How well do first-principles methods describe Fe3S (I-4)?

Bulk modulus
- measured: 126 GPa (tetragonal, powder, 300 K, XRD in diamond anvil cell)
- measured: 150 GPa (powder, 295 K, Synchrotron X-ray diffraction in a diamond-anvil cell)
- measured: 156 GPa (Cr3P type, 300 K, isothermal, fitted with K' = 3.8, NaCl B2 pressure scale, x-ray diffraction compression)
- calculated, DFT-r2SCAN: 138 GPa

Shear modulus
- measured: 46 GPa (tetragonal, magnetic, powder, 300 K, NRIXS with equation of state)
- calculated, DFT-r2SCAN: 35.8 GPa